monoclinic CsKTl$_{2}$O$_{2}$ [Cm]
functional: HSE06
volume per atom: 27.2 Å3/atom

rock-salt TaC [Fm-3m]
functional: LDA
volume per atom: 10.8 Å3/atom
measured: volume 11.04 Å³/atom (diffraction)